compound  symmetry  system  method  remark  cell volume per atom [Å³ per atom]  measured
NiSb2O6  P42/mnm  -  r²SCAN+U  -  11  -
SnFeZnO4  Imma  -  r²SCAN  -  12  -
Mn0.5Fe0.5Sn2  I4/mcm  statistically disordered mixed crystal  r²SCAN  -  20  -
ordered In0.75Ga0.25N  Cm  -  r²SCAN  -  14  -
Pd20Ba3O40  Cm  -  r²SCAN  -  12  -
SnGe6Te8  R-3  -  r²SCAN+rVV10  -  31  -
HfSiTe4  Cmc2_1  -  r²SCAN+rVV10  -  29  -
NbZrS4  P2/m  -  r²SCAN+rVV10  -  22  -
Y0.25La0.75B4  P4/mbm  statistically disordered mixed crystal  r²SCAN  -  11  -
Y0.25Sr0.75B6  Pm-3m  statistically disordered mixed crystal  r²SCAN  -  10  -
GdTi0.375Al0.625O3  Pnma  random alloy  r²SCAN+U  -  11  -
Cr0.25V0.75B  Cmcm  statistically disordered mixed crystal  r²SCAN  -  9  -
Bi2Mg  P4/nmm  -  r²SCAN+rVV10  -  31  -
InPSb (Sb fraction 0.378)  F-43m  statistically disordered mixed crystal  r²SCAN+rVV10  -  29  -
C7H7N2O8Pr  P-1  -  r²SCAN+rVV10  -  10  -
ordered Hf0.5Zr0.5O2  P-1  -  r²SCAN  -  12  -
CuAl(Te0.104Se0.896)2  I-42d  statistically disordered mixed crystal  r²SCAN+rVV10  -  22  -
Gd0.75Y0.25VO3  Pnma  statistically disordered mixed crystal  r²SCAN+U  -  11  -
ZrTiSi (Zr fraction 0.25)  Pnma  statistically disordered mixed crystal  r²SCAN  -  16  -
VZnO3  P-1  -  r²SCAN  -  11  -
CuIn0.125Ga0.875Se2  I-42d  random alloy  r²SCAN  -  22  -
spinel nickel cobalt sulphide  -  -  r²SCAN  -  14  -
Nb0.5Mn0.5Rh  P4/mmm  random alloy  r²SCAN  -  15  -
NiCa4O6  R-3c  -  r²SCAN+U  -  12  -
ordered ZnSe0.25S0.75  P-43m  -  r²SCAN  -  20  -
Re3Se4Cl  P-1  -  r²SCAN+rVV10  -  22  -
barium nickel vanadate  R-3  -  r²SCAN+U  -  13  volume 12.58 Å³/atom (diffraction)
IrBrCl2  C2/m  -  r²SCAN+rVV10  -  23  -
scandium monocarbide  Pnma  -  r²SCAN  -  12  -
(Nb0.75Bi0.25)2O5  C2/c  statistically disordered mixed crystal  r²SCAN  -  12  -
SrCuTe0.5S0.5F  P4/nmm  statistically disordered mixed crystal  r²SCAN  The cell didn't keep the structure that is given, since its atoms moved up to 1.4 Å from their sites, so its values are those of a distorted form  19  -
ZnSrAsI  R-3m  -  r²SCAN+rVV10  -  29  -